DFT results

zirconium germanate [Pmma] | SevenNet-0 (machine-learned potential) | volume: 12.9 Å^3/atom [experiment: ZrGeO4 (I41/a): volume = 10.41 Å³/atom (diffraction)]
Sr2HfSnO6 [P4/mmm] | PBE (remark: doubtful: it includes the strain energy of another functional's geometry) | formation energy: -2.73 eV atom⁻¹